Crystal  Symmetry  System  Functional  Remark  Result  measured
MoCo3Si5  I-4m2  -  r2SCAN  -  density of states within about 0.2 eV of the Fermi level 0.290 states/eV per atom; shear modulus (Hill average) 90.85 GPa; Young's modulus (Hill average) 237.1 GPa; elastic constant C11 341.7 GPa; elastic constant C12 119.1 GPa; elastic constant C13 150.5 GPa  -
ordered W0.5Mo0.5Te2  -  two-dimensional structure  optB88-vdW  -  density of states within about 0.2 eV of the Fermi level 0.152 states/eV per atom  -
intermetallic Nb4Ni3  P6/mmm  using the Nb4Au3 cell parameters  r²SCAN+rVV10  -  density of states within about 0.2 eV of the Fermi level 1.185 states/eV per atom  -
intermetallic AgPtAu6  I4/mmm  +2.25% (110) biaxial strain  PBEsol  doubtful  density of states within about 0.2 eV of the Fermi level 0.310 states/eV per atom; energy relative to the unstrained cell 7.488 meV/atom  -
Zr3AlC (zirconium aluminum carbide)  Pm-3m  +1% equibiaxial strain in (001), other strain components zero  r2SCAN  -  density of states within about 0.2 eV of the Fermi level 0.439 states/eV per atom; energy relative to the unstrained cell 4.010 meV/atom; mean in-plane stress, positive in tension 3.393 GPa  -
La2Pd3ZnSb4 (lanthanum palladium zinc antimonide)  P-4m2  using the La2Ni3ZnSb4 cell parameters  r2SCAN  -  density of states within about 0.2 eV of the Fermi level 0.325 states/eV per atom  -
intermetallic W6NiGa  Pm-3  +2.4% (110) biaxial strain  r2SCAN  -  density of states within about 0.2 eV of the Fermi level 0.559 states/eV per atom; energy relative to the unstrained cell 24.44 meV/atom; mean in-plane stress, positive in tension 10.51 GPa  -
HfNi4S4 (hafnium nickel sulfide)  I-42m  -  r²SCAN+rVV10  -  density of states within about 0.2 eV of the Fermi level 0.813 states/eV per atom  -
intermetallic RhAl2Cu2  P4/m  -1.5% (001) biaxial strain  LDA+SOC  -  density of states within about 0.2 eV of the Fermi level 0.420 states/eV per atom  -
Hf4Mo  C2/m  -  HSEsol  -  density of states within about 0.2 eV of the Fermi level 0.751 states/eV per atom; energy relative to the R-3m structure 14.07 meV/atom  -
intermetallic Ni2AgAl4  R3m  -  PBEsol  -  density of states within about 0.2 eV of the Fermi level 0.441 states/eV per atom  -
intermetallic PtZn8  I4/mmm  +1% (001) biaxial strain  r2SCAN  -  density of states within about 0.2 eV of the Fermi level 0.238 states/eV per atom; mean in-plane stress, positive in tension 0.954 GPa  -
intermetallic Cu2InGa4  C2/m  -3% (100) biaxial strain  PBEsol  -  density of states within about 0.2 eV of the Fermi level 0.335 states/eV per atom; mean in-plane stress, positive in tension -3.447 GPa  -
Mg3Pd2Zn  Cmmm  -  LDA  -  density of states within about 0.2 eV of the Fermi level 0.329 states/eV per atom  -
L12 Fe3Ge  -  -  PBEsol  -  density of states within about 0.2 eV of the Fermi level 0.771 states/eV per atom; mean Fermi velocity 2.393 10⁵ m/s; spin polarisation near the Fermi level -65.52 %; largest spin moment on one atom 2.107 μB  ordered moment = 2.2 μB (for Fe, magnetization and Mossbauer spectroscopy)
intermetallic Nb3V3Fe2  Fmmm  Fmmm-type order, 50% pairs of dissimilar atoms  SCAN+rVV10  -  density of states within about 0.2 eV of the Fermi level 0.629 states/eV per atom  -
intermetallic TiAuAl  P63/mmc  +1.5% equibiaxial strain in (10-10), other strain components zero  r²SCAN+SOC  -  density of states within about 0.2 eV of the Fermi level 0.882 states/eV per atom; energy relative to the unstrained cell 7.067 meV/atom; mean in-plane stress, positive in tension 4.516 GPa  -
intermetallic Ir3AgCu2  P3m1  -  mBEEF  -  density of states within about 0.2 eV of the Fermi level 0.814 states/eV per atom  -
P2Te3  C2/m  -  rev-vdW-DF2  doubtful: it relaxed to a cell whose proportions differ from the given one's by over 8%  density of states within about 0.2 eV of the Fermi level 0.109 states/eV per atom; shear modulus (Hill average) 22.19 GPa; Young's modulus (Hill average) 55.19 GPa; elastic constant C11 86.57 GPa; elastic constant C12 23.27 GPa; elastic constant C13 17.04 GPa  -
Ge2Si2C  Imm2  -3.6% (100) biaxial strain  GFN1-xTB (tight binding)  -  density of states within about 0.2 eV of the Fermi level 0.109 states/eV per atom; energy relative to the unstrained cell 25.73 meV/atom; mean in-plane stress, positive in tension -6.109 GPa  -
InB4N2As3  R3m  -  r²SCAN+rVV10  -  density of states within about 0.2 eV of the Fermi level 0.123 states/eV per atom  -
LaPdPb2  Cmcm  -  vdW-DF  -  density of states within about 0.2 eV of the Fermi level 0.469 states/eV per atom  -
Cr3Au  Pm-3n  -  HSE06  -  density of states within about 0.2 eV of the Fermi level 0.695 states/eV per atom  -
W4CuAgGa2  Pm  +1.5% biaxial strain in the (001) plane  PBEsol  -  density of states within about 0.2 eV of the Fermi level 0.474 states/eV per atom; energy relative to the unstrained cell 6.981 meV/atom; mean in-plane stress, positive in tension 4.511 GPa  -
La2Cu2Cd  Immm  -  PBEsol+SOC  -  density of states within about 0.2 eV of the Fermi level 0.776 states/eV per atom  -
rutile vanadium dioxide  -  +1.5% uniaxial strain parallel to [110]  r2SCAN  -  density of states within about 0.2 eV of the Fermi level 0.463 states/eV per atom; spin polarisation near the Fermi level 100 %; largest spin moment on one atom 1.146 μB; energy relative to the unstrained cell 2.988 meV/atom; uniaxial stress, positive in tension 6.761 GPa  -
Ti2Cr3  I4/mmm  -  r2SCAN  -  density of states within about 0.2 eV of the Fermi level 1.386 states/eV per atom  -
intermetallic Y2Pt3Pd3  Pmmm  +3% (001) biaxial strain  HSE06  -  density of states within about 0.2 eV of the Fermi level 0.328 states/eV per atom  -
ordered Mn2Ga0.5Al0.5  Cmmm  -  PBEsol  -  density of states within about 0.2 eV of the Fermi level 0.957 states/eV per atom  -
ZrTiSe2Te2  P-3m1  -  LDA  -  density of states within about 0.2 eV of the Fermi level 0.514 states/eV per atom  -
intermetallic MoOs3  Pmmn  +0.75% (100) biaxial strain  HSE12s  -  density of states within about 0.2 eV of the Fermi level 0.644 states/eV per atom; energy relative to the unstrained cell 4.063 meV/atom; mean in-plane stress, positive in tension 6.072 GPa  -
Mn2CoPdNi2  P4/mmm  at 4 GPa  r2SCAN  -  density of states within about 0.2 eV of the Fermi level 0.627 states/eV per atom; spin polarisation near the Fermi level -54.15 %; largest spin moment on one atom 3.912 μB  -